Simulation summary

TiNbPd2 in P4/mmm, No. 123 was studied in MACE-MPA-0 (machine-learned potential), where its formation energy equals -0.4 eV/atom.
ScAlN2 in Pmmm was studied in PBEsol, where its elastic Debye temperature equals 975.6 K.
ZnS in P3m1, No. 156 (+2.4% (0001) biaxial strain, out-of-plane dimension fixed) was studied in HISS, where its theoretical band gap equals 3.7 eV. As measured, unstrained ZnS (β, F-43m) has a band gap of 3.6 eV (0 K).
SrCaCu2Ga2 in P-3m1, No. 164 was studied in r2SCAN+SOC, where its density of states within about 0.2 eV of the Fermi level equals 0.639 states/eV per atom.
Within r²SCAN, rhombohedral KNbO3 in R3m, No. 160 ((10-10) in-plane biaxial strain of +1%) is found to have an energy relative to the unstrained cell of 1.228 meV/atom and a mean in-plane stress, positive in tension of 1.779 GPa.
Within MACE-MPA-0 (machine-learned potential), Ta2Ru6AlZn3 in I4mm is found to have a volume of 15 Å³/atom.
MgZn2Se3 in I-4m2, No. 119 ((001) in-plane biaxial strain of -1%) was studied in PET-OMat-S (machine-learned potential), where its volume equals 24 Å³/atom.
TiTeSe2S2 in P-1, No. 2 ((100) in-plane biaxial strain of +2.4%) was studied in LDA, where its volume equals 23 Å³/atom.
Rb2ZrCl6 in R-3, No. 148 ((11-20) in-plane biaxial strain of +2.4%) was studied in HSEsol, where its theoretical band gap equals 4.8 eV.
Zn8AgAu in P2/m, No. 10 was studied in PBEsol+SOC, where its density of states within about 0.2 eV of the Fermi level equals 0.302 states/eV per atom.
Within BEEF-vdW, SnPbCdO2Cl2 in Cm, No. 8 is found to have a highest zone-centre vibration of the computed cell of 434.2 cm⁻¹.
Rb2PdF3Cl in Amm2 (+2.25% shear strain between [001] and [010]) was studied in r²SCAN, where its lowest optical phonon at the zone centre (negative if imaginary) equals 68.48 cm⁻¹.
Ba2MgCu in R3m was studied in SG4, where its density of states within about 0.2 eV of the Fermi level equals 0.862 states/eV per atom and its mean Fermi velocity equals 3.710 10⁵ m/s.
Within PBEsol, cubic BAs in F-43m, No. 216 is found to have a volume of 14 Å³/atom. In experiments on BAs (F-43m), the volume is 13.63 Å³/atom (diffraction).
Within PBEsol, CsSrH2F in P4/mmm, No. 123 is found to have a lowest optical phonon at the zone centre (negative if imaginary) of 34.21 cm⁻¹, a mean electronic relative permittivity of 3.038, a long-wavelength refractive index (mean over directions) of 1.743 and a birefringence (extraordinary less ordinary index) of -0.016.
Co4Ni in Immm was studied in PBEsol, where its density of states within about 0.2 eV of the Fermi level equals 1.095 states/eV per atom, its spin polarisation near the Fermi level equals -72.21 %, its shear modulus (Hill average) equals 114.6 GPa, its Young's modulus (Hill average) equals 296.7 GPa, its largest spin moment on one atom equals 1.683 μB and its Poisson's ratio (Hill average) equals 0.294.
Within PBEsol, ZnLaScCd in F-43m, No. 216 is found to have a formation energy of -0.2 eV/atom.
Within r²SCAN, SrAg2S2 in P-3m1 is found to have a density of 5.471 g/cm³, a mean distance to the nearest neighbour of 2.724 Å, a lattice constant a of 4.283 Å, a lattice constant c of 7.020 Å and a mean distance from the Sr site to its 6 nearest neighbours of 2.993 Å.
Within PBE0, AsSb3Se3Te3 in Pm is found to have a theoretical band gap of 1.0 eV.
YSI in Pmmn, No. 59 was studied in LDA, where its theoretical smallest direct gap equals 2.522 eV.
Sc4InGeC2 in P-6m2, No. 187 was studied in PBEsol, where its volume equals 17 Å³/atom.
Cs2CaCd2S4 in C2/m, No. 12 was studied in r²SCAN, where its mean electron effective mass equals 0.31 m_e.
Within PBEsol, Cu2GaBSe4 in I-4, No. 82 is found to have a volume of 19 Å³/atom.
Within PBEsol, MgAu2SiTe4 in I-42m, No. 121 is found to have a bulk modulus of 52 GPa.